At the HSE06 hybrid DFT level, Tl3BO3 [P63/m] shows a theoretical direct band gap of 2.23 eV, a theoretical band gap including spin-orbit coupling of 2.07 eV and a theoretical lowest direct bandgap including spin-orbit interaction of 2.21 eV. Measurements on IrSr2O4 (I41/acd) find a smallest direct gap of 0.43 eV (layered perovskite, K2NiF4-derived, single crystal, 10 K, spectroscopic ellipsometry). At the HSE06 hybrid DFT level, layered perovskite IrSr2O4 shows a theoretical direct band gap of 1.10 eV. According to HSE06 hybrid DFT, PHS2 [Pna21, orthorhombic] has a theoretical direct band gap of 3.60 eV and a theoretical band gap including spin-orbit coupling of 3.46 eV. At the HSE06 hybrid DFT level, AlSrF5 [C2/c, monoclinic] shows a theoretical direct band gap of 9.30 eV and a theoretical band gap including spin-orbit coupling of 9.30 eV. According to HSE06 hybrid DFT, U2BiCs3S9 [P-3m1, trigonal] has a theoretical direct band gap of 1.26 eV, a theoretical band gap including spin-orbit coupling of 0.74 eV and a theoretical lowest direct bandgap including spin-orbit interaction of 0.94 eV. According to r2SCAN meta-GGA, Ce3FeAlS7 [P63] has a theoretical direct band gap of 0.48 eV. At the HSE06 hybrid DFT level, CdCaK2As2 [P-4m2, tetragonal] shows a theoretical direct band gap of 1.40 eV and a theoretical band gap including spin-orbit coupling of 1.31 eV. At the HSE06 hybrid DFT level, AlScMnS4 [Imma, orthorhombic] shows a theoretical direct band gap of 1.28 eV. According to r2SCAN+U, PuFePbO5 [C2/c, monoclinic] has a theoretical direct band gap of 1.16 eV and a theoretical band gap including spin-orbit coupling of 1.16 eV. According to HSE06 hybrid DFT, RhKTe2 [R-3m, rhombohedral] has a theoretical direct band gap of 1.36 eV, a theoretical band gap including spin-orbit coupling of 0.65 eV and a theoretical lowest direct bandgap including spin-orbit interaction of 1.22 eV. At the HSE06 hybrid DFT level, CaNi2F6 [P-31m] shows a theoretical direct band gap of 6.37 eV. At the GW (G0W0 from r2SCAN) level, MoMg3N4 [C2/m, monoclinic] shows a theoretical direct band gap of 3.61 eV, a QP renormalization factor Z_VBM of 0.75, a QP renormalization factor Z_CBM of 0.78, a theoretical band gap including spin-orbit coupling of 3.14 eV and a theoretical lowest direct bandgap including spin-orbit interaction of 3.61 eV.